{"formula": "Heusler MnCo2Si", "sg": "Fm-3m", "case": "neutral Mn vacancy, 32-atom cell", "xc": "DFT (LDA)", "DOS near E_F (about ±0.4 eV) [states/eV per atom]": 0.543, "spin polarization near the Fermi level [%]": 41.28, "cell spin magnetic moment [μB]": 33, "highest spin moment of any atom [μB]": 2.744}
{"formula": "Ni₇Co₂Fe₃", "sg": "P2/m", "xc": "DFT (PBEsol)", "formation energy from the elements [eV/atom]": -0.07}
{"formula": "FeB-type titanium monosilicide (001) surface", "case": "d_slab = 7.5 Å", "xc": "DFT (PBE)", "mean distance to the closest neighbouring atom [Å]": 2.464, "film thickness (nucleus to nucleus) [Å]": 6.641, "closest atom–atom distance [Å]": 2.375}
{"formula": "α-quartz silicon dioxide (0001) surface", "case": "d_slab = 12.7 Å", "xc": "PBEsol+D3", "ionization potential (IP) [eV]": 8.45, "observed": "SiO2 (amorphous): ionisation energy 9.4 eV"}
{"formula": "CsGeBr2Cl", "sg": "Cm", "case": "(010) surface, 4.0 Å film", "xc": "DFT (PBE)", "E_surf [J m⁻²]": 0.08}
{"formula": "GaInO₃", "sg": "R32", "case": "neutral In vacancy defect (VIn), calculated in a cell of 40 atoms", "xc": "DFT (PBEsol)", "average outward displacement of the defect's nearest neighbors [Å]": 0.149, "largest displacement of a host atom [Å]": 0.406}
{"formula": "InB2AlP4", "sg": "Amm2", "case": "Sn substituting for Al (site 1 of 2), 1 in 4", "xc": "DFT (r2SCAN)", "ΔE_sub [eV]": 2.49}
{"formula": "InSc₂YN₄ (100) surface", "sg": "I4/mmm", "case": "d_slab = 4.6 Å", "xc": "RPBE", "conduction band minimum below the vacuum level [eV]": 1.72}
{"formula": "Zn₂SSe", "sg": "P4̄m2", "case": "substitutional Br impurity at the S site (BrS), on 1 of 8 sublattice sites", "xc": "DFT (r2SCAN)", "remark": "doubtful", "ΔE_sub [eV]": 2.07}
{"formula": "ZrHfC₂ (110) surface", "sg": "P4/mmm", "case": "d_slab = 11.5 Å", "xc": "PBE+SOC", "DOS near E_F (about ±0.2 eV) [states/eV per atom]": 0.195}
{"formula": "Ge₂Sb₂S₅", "sg": "Cm", "xc": "DFT (PBEsol)", "formation energy from the elements [eV/atom]": -0.25}
{"formula": "PdRh", "case": "slab cut parallel to the (110) plane, roughly 8 Å in thickness, corresponding to a {100} face of the cubic parent", "xc": "DFT (PBEsol)", "DOS near E_F (about ±0.2 eV) [states/eV per atom]": 1.769}
{"formula": "4H-lead diiodide", "sg": "P6₃mc", "case": "ultrathin sheet, 3 layers thick", "xc": "PBE0@PBE", "calculated E_g (direct) [eV]": 3.757, "observed": "PbI2 (P63mc): optical gap 2.58 eV (nanostructure, 3 layers, 3 nm, 4 K, exciton photoluminescence peak wavelength)"}
{"formula": "yttrium(III) oxide (0001) surface", "sg": "R3̄c", "case": "d_slab = 10.0 Å", "xc": "PET-OMAD-S+D3(BJ) (machine-learned potential)", "E_surf [J m⁻²]": 1.87, "observed": "Y2O3 (cubic, Ia-3): mean surface energy 1.66 J/m² (surface enthalpy)"}
{"formula": "indium monotelluride", "sg": "R3m", "case": "ultrathin sheet, 1 monolayer", "xc": "vdW-DF-cx", "energy of cleavage [J m⁻²]": 0.29}
{"formula": "SnGeSe4", "sg": "P-3m1", "xc": "PBE+D3(BJ)", "remark": "doubtful", "DOS near E_F (about ±0.4 eV) [states/eV per atom]": 0.238}
{"formula": "CaBGeP", "case": "(100) film, about 8 Å thick (on the ordered crystal's own axes), with Si for the outermost Ge", "xc": "DFT (LDA)", "vacuum work function [eV]": 3.97}
{"formula": "WHfN₂ (112̄0) surface", "sg": "P6̄m2", "case": "d_slab = 8.8 Å", "xc": "DFT (PBEsol)", "mean distance to the closest neighbouring atom [Å]": 2.110, "film thickness (nucleus to nucleus) [Å]": 7.475, "closest atom–atom distance [Å]": 1.998}
{"formula": "Ni₂MnGe₂ (001) surface", "sg": "Cmcm", "case": "d_slab = 14.9 Å", "xc": "DFT (PBE)", "net spin moment [μB per atom]": 0.65}
{"formula": "Co₄Ti₄SbAs₃", "sg": "P4̄3m", "xc": "DFT (PBEsol)", "formation energy from the elements [eV/atom]": -0.83}
{"formula": "1T-hafnium ditelluride", "xc": "DFT (PBE)", "DOS near E_F (about ±0.4 eV) [states/eV per atom]": 0.256}
{"formula": "CaBe2Ge2-type Ni₂LaAs₂", "xc": "DFT (PBEsol)", "DOS near E_F (about ±0.2 eV) [states/eV per atom]": 0.414}
{"formula": "IrBa₂O₄", "sg": "I4/mmm", "xc": "r²SCAN+D3(BJ)-ATM", "DOS near E_F (about ±0.4 eV) [states/eV per atom]": 0.424}
{"formula": "YTlS₂ (112̄0) surface", "sg": "R3̄m", "case": "d_slab = 4.0 Å", "xc": "DFT (PBEsol)", "conduction band minimum below the vacuum level [eV]": 2.98}
{"formula": "zirconium titanate (100) surface", "sg": "C2/m", "case": "d_slab = 5.1 Å", "xc": "DFT (PBEsol)", "mean distance to the closest neighbouring atom [Å]": 1.959, "film thickness (nucleus to nucleus) [Å]": 3.957, "closest atom–atom distance [Å]": 1.880}
{"formula": "Al2InGaTe3Se", "sg": "Immm", "xc": "PET-OMat-S (machine-learned potential)", "formation energy from the elements [eV/atom]": -0.25}
{"formula": "Ni₂GeSi", "sg": "Pmc2₁", "xc": "PET-OMat-S (machine-learned potential)", "Hill-averaged shear modulus G_H [GPa]": 56.12, "E_VRH [GPa]": 149.4}
{"formula": "KBi2", "sg": "Fd-3m", "case": "Ge substituting for Bi, 1 in 16", "xc": "DFT (LDA)", "remark": "doubtful: the k-mesh, or the interpolation on it, may be too coarse", "DOS near E_F (about ±0.4 eV) [states/eV per atom]": 0.264}
{"formula": "Bi₄Sb₂Te₃S₆", "case": "ultrathin sheet", "xc": "DFT (PBEsol)", "mean distance to the closest neighbouring atom [Å]": 2.779, "thickness d from the bottommost to the topmost atom [Å]": 7.248, "unit-cell edge length a [Å]": 4.066, "unit-cell edge length b [Å]": 10.82, "mean bond length at the Te site for 3-fold coordination [Å]": 3.015, "mean bond length at the S site for 3-fold coordination [Å]": 2.799}
{"formula": "Sn₂SiGe₃", "sg": "P3m1", "case": "substitutional Bi impurity at the Sn site (BiSn) (next to 3 Ge and 1 Sn), on 1 of 12 sublattice sites", "xc": "PET-MAD-S 1.6 (machine-learned potential)", "ΔE_sub [eV]": 0.76}
{"formula": "WSeTe", "sg": "P6₃mc", "case": "ultrathin sheet, 1 monolayer", "xc": "DFT (PBE)", "remark": "doubtful: it includes the strain energy of another functional's geometry", "formation energy from the elements [eV/atom]": -0.29}
{"formula": "Si3CGe2", "sg": "Imm2", "case": "(100) surface, 5.5 Å film", "xc": "DFT (PBE)", "vacuum work function [eV]": 4.90}